Calculated properties

Calculations on YNiLiSi2 (I-4m2) with HSE yield an E_form of -0.68 eV per atom. Calculations on Na2AgAuSe2 (P-6m2) with DFT-LDA yield a lowest zone-centre optic mode frequency (negative when imaginary) of -53.38 cm^-1. With PET-OMat-S (machine-learned potential), we obtain for CoSn2 (cobalt distannide) (I4/mcm) (ε_[100] = +1.2%, uniaxial) (remark: without LO-TO splitting) a maximum zone-center phonon frequency (no LO-TO splitting) of 212 cm^-1. With HSE, we obtain for NiAu2 (I4/mmm) an E_form of 0.13 eV per atom. Calculations on Al2CO (aluminum monoxycarbide) (R-3m) (external pressure of 6 GPa) with r²SCAN yield a calculated Eg of 1.34 eV. With MACE-MPA-0 (machine-learned potential), we obtain for NaAg3ZrS4 (P-43m) an E_form of -0.75 eV per atom. Calculations on MgCd3S2Se2 (R3m) (+2% biaxial strain in (0001), no Poisson relaxation) with HSE yield a mean nearest-neighbour (NN) spacing of 2.771 Å, a shortest S nearest-neighbour distance of 2.696 Å and a maximum first-shell bond length around sulfur of 2.798 Å. With TM, we obtain for ScGe (scandium monogermanide) (Cmcm) a calculated Eg of 0.00 eV. With GGA-PBEsol, we obtain for Cs2Pb2Br3Cl3 (Cm) a bulk modulus B0 of 18 GPa. Calculations on gray selenium (-1.5% (10-10) biaxial strain) with rVV10 (remark: without LO-TO splitting) yield a maximum zone-center phonon frequency (no LO-TO splitting) of 198 cm^-1. Experimentally, unstrained Se (trigonal selenium, P3121) has a highest zone-centre phonon of 237 cm⁻¹ (single crystal, A1, Raman). Calculations on In2AlBAs4 (Amm2) with r²SCAN yield an E_form of -0.17 eV per atom. Calculations on MgZn3Ge2O8 (R-3m) with r²SCAN yield a static relative permittivity of 11.0. With PET-OMat-S (machine-learned potential), we obtain for MoIrGeSi (P4mm) a GH of 47.78 GPa, a Young's modulus (Voigt–Reuss–Hill average) of 133.0 GPa, a C11 of 260.6 GPa, a C12 of 210.9 GPa, a C13 of 144.5 GPa and a C33 of 316.8 GPa. With GGA-PBEsol, we obtain for Co2AgAl (P3m1) (ε_[1-100] = -1%, uniaxial) (remark: without LO-TO splitting) a maximum zone-center phonon frequency (no LO-TO splitting) of 326 cm^-1. Calculations on TaTi3C2N2 (P-6m2) with SCAN (remark: doubtful: it includes the strain energy of another functional's geometry) yield an E_form of -1.23 eV per atom. With HISS+SOC, we obtain for K2Li4PSb (Pmm2) an effective mass of electrons of 0.31 m_e. With MS2, we obtain for BeHg4Se5 (I-4) (remark: doubtful: it includes the strain energy of another functional's geometry) an E_form of -0.30 eV per atom. With PET-OMat-S (machine-learned potential), we obtain for Ga3AlP2Sb2 (P3m1) (+2% uniaxial strain along [11-20]) a strain-induced change in total energy of 2.356 meV atom⁻¹ and an axial stress under uniaxial loading (tensile positive) of 1.510 GPa. With r²SCAN, we obtain for In5AlAs3Bi3 (P3m1) (ε_[11-20] = -1%, uniaxial) a mean lateral strain ε_lat of 0.274 %. Calculations on Cu2S (copper(I) sulfide) (Cmcm) with r²SCAN yield an atomic volume of 16.3 Å³ per atom. Experimentally, Cu2S (P43212) has a volume of 15.02 Å³/atom (diffraction). Calculations on AgInS2 (silver indium sulfide) (P3m1) with GGA-PBEsol yield a bulk modulus B0 of 75 GPa. In the lab, AgInS2 (chalcopyrite, I-42d) shows a bulk modulus of 54.1 GPa. With r²SCAN, we obtain for Zr2CuAs4 (P-4m2) (+0.75% (001) biaxial strain) a lattice constant a of 3.794 Å, a c-axis length of 9.057 Å, a crystallographic density Dx of 6.952 g/cm3, a mean nearest-neighbour (NN) spacing of 2.602 Å, a shortest Cu nearest-neighbour distance of 2.387 Å and a maximum first-shell bond length around copper of 2.387 Å. Calculations on NaGeO6I (P312) with LAK yield an effective mass of electrons of 0.49 m_e. Calculations on Ba2Ag2S2Se (C2/m) (+3% biaxial strain in the (001) plane) with N12 yield an atomic volume of 29.5 Å³ per atom. Calculations on La3RhAl3Ge2 (P-62m) with HSE yield an E_form of -0.92 eV per atom. Calculations on BaGa2As2 (R-3m) with DFT-LDA (remark: doubtful: it includes the strain energy of another functional's geometry) yield an E_form of -0.61 eV per atom. With GGA-PBEsol, we obtain for IrSn2 (I4/mcm) (constrained to the CoSn2 lattice) a bulk resistivity × MFP, c direction of 20.79 10⁻¹⁶ Ω m². Calculations on LaY3O8 (Cm) with GGA-PBEsol yield a ⟨ε∞⟩ of 4.318 and a directionally averaged long-wavelength refractive index of 2.078. Calculations on NaLiRb2S2 (C2) with PBEsol+D3(BJ) (remark: doubtful) yield a mh* (harmonic average over directions) of 0.870 m_e. Calculations on LiHfNO (P-6m2) with DFT-LDA yield a bulk modulus B0 of 190 GPa. With rVV10, we obtain for SrGe2Br3Cl3 (Cm) an atomic volume of 29.6 Å³ per atom. Calculations on ScMo2B4 (Immm) with GGA-PBEsol yield an electrical resistivity at 300 K of 17.5 μΩ-cm.